Simulation summary

scheelite-type yttrium orthovanadate, +2% uniaxial strain along [001] by PBEsol -> lowest optical phonon at the zone centre (negative if imaginary) 144.3 cm⁻¹, mean electronic relative permittivity 5.025, long-wavelength refractive index (mean over directions) 2.242, birefringence (extraordinary less ordinary index) -0.100 [observed: unstrained YVO4 (I41/amd): size of the birefringence = 0.2268 (single crystal, at 589 nm, positive uniaxial); unstrained YVO4 (tetragonal, I41/amd): refractive index = 2.1 (single crystal, average index)]
ordered Mg0.5Hg0.5Te0.25Se0.75 (space group Fmm2) by B3LYP+SOC -> volume 31 Å³ per atom
LaTi2Ni (space group P4/mmm), on the lattice of LaSc2Ni by r2SCAN -> mean distance to the nearest neighbour 2.819 Å, mean distance from the Ti site to its 5 nearest neighbours 2.681 Å
TaCr2N (space group Cmmm) by SevenNet-l3i5 (machine-learned potential) (remark: doubtful: it relaxed to a cell whose proportions differ from the given one's by over 8%; without LO-TO splitting) -> top optical phonon 502 cm⁻¹
Ti2CuIn (space group P4/mmm), on the lattice of Ti2PdIn by HSE06 -> calculated band gap 0.0 eV
ordered Cd0.5Hg0.5Te (space group Pmn21) by r2SCAN (remark: without LO-TO splitting) -> top optical phonon 147 cm⁻¹
Pb2SrS3 (space group P-3m1) by LDA -> energy of formation -1.3 eV per atom
RbCN (space group Pmmn) by PBEsol -> lowest optical phonon at the zone centre (negative if imaginary) 37.60 cm⁻¹, mean electronic relative permittivity 2.114, long-wavelength refractive index (mean over directions) 1.454
HgZn2Te3 (space group C2221) by DD-RSH-CAM -> calculated smallest direct gap 1.524 eV
CsAuZnSe2 (space group Cmme), +3.38% shear strain between [001] and [100] by HSE06 -> calculated smallest direct gap 2.808 eV
Al8N5P3 (space group P3m1), on the lattice of Ga8N5P3 by PBEsol -> density of states within about 0.4 eV of the Fermi level 0.061 states/eV per atom
CuAg4In3 (space group P-6m2) by r2SCAN+SOC -> energy of formation 0.1 eV per atom
Hg2ZnSSe2 (space group Imm2), on the lattice of Cd2ZnSSe2 by MACE-MPA-0 (machine-learned potential) -> lowest optical phonon at the zone centre (negative if imaginary) 25.81 cm⁻¹
Gd2Si2O7 (space group C2/m), at 10 GPa by PBEsol+SOC -> net moment 1.3 μB per atom
CsNa2ScCl6 (space group R3) by HISS -> lowest optical phonon at the zone centre (negative if imaginary) 31.68 cm⁻¹
Fr3TeS (space group P-6) by r2SCAN -> static permittivity 8
NaScS2 (space group R3m) by r2SCAN -> volume 20 Å³ per atom
PbGe4C (space group I-4m2), at 3 GPa by PBEsol+D3 -> volume 20 Å³ per atom
Ba2Zn (space group I4/mmm) by PBEsol -> density of states within about 0.2 eV of the Fermi level 1.023 states/eV per atom, mean Fermi velocity 4.088 10⁵ m/s, Drude plasma energy (mean over directions) 3.668 eV, Drude plasma energy (in the basal plane) 3.963 eV, Drude plasma energy (along c) 2.992 eV, resistivity times mean free path, ρλ (mean over directions) 15.93 10⁻¹⁶ Ω m²
Ru2CuAl3 (space group Cmmm) by PBEsol -> volume 13 Å³ per atom
hydrogen fluoride (HF) (space group Cmc21), at 1 GPa by PET-OMAD-S+D3(BJ) (machine-learned potential) (remark: doubtful: it relaxed to a cell whose proportions differ from the given one's by over 8%) -> lowest optical phonon at the zone centre (negative if imaginary) 67.69 cm⁻¹
BaGeO3 (space group R-3) by r2SCAN+D3(BJ) -> mean electronic relative permittivity 3.851, long-wavelength refractive index (mean over directions) 1.962, birefringence (extraordinary less ordinary index) -0.051 [observed: BaGeO3 (hexagonal): refractive index = 1.678 (at 589 nm, least principal value)]
silicon carbide (SiC) (space group P3m1) by WC -> volume 11 Å³ per atom [observed: SiC (24-layer polytype, R3m): volume = 10.37 Å³/atom (diffraction)]
Sr2ScTaO6 (space group I4/m) by PBEsol -> mean electron mass 0.71 electron masses
TiTaCu (space group P4/nmm) by PBEsol -> resistivity at 300 K 23 μΩ cm
Ba3AsBr3 (space group Pm-3m) by MS0 -> volume 42 Å³ per atom
ordered In0.5Al0.5P (space group P-4m2), +1.5% biaxial strain in the (110) plane by BEEF-vdW -> energy relative to the unstrained cell 3.337 meV/atom, mean in-plane stress, positive in tension 1.495 GPa
Cs2SrPb2Se4 (space group C2/m) by SevenNet-l3i5 (machine-learned potential) -> shear modulus (Hill average) 6.35 GPa, Young's modulus (Hill average) 16.85 GPa, Poisson's ratio (Hill average) 0.327, longitudinal speed of sound in a polycrystal 2.193 km/s, transverse speed of sound in a polycrystal 1.112 km/s, elastic Debye temperature 109.5 K
MgCd2Te3 (space group Cc) by HISS+SOC -> calculated band gap 2.2 eV
RbCaSbI6 (space group P312), +1.5% biaxial strain in the (0001) plane, other dimensions held by PBEsol -> lowest optical phonon at the zone centre (negative if imaginary) 14.04 cm⁻¹
YSn (space group Cmcm) by r2SCAN -> density of states within about 0.2 eV of the Fermi level 0.507 states/eV per atom, mean Fermi velocity 4.908 10⁵ m/s
Al5P3O3 (space group Pmm2) by HSE06 -> volume 18 Å³ per atom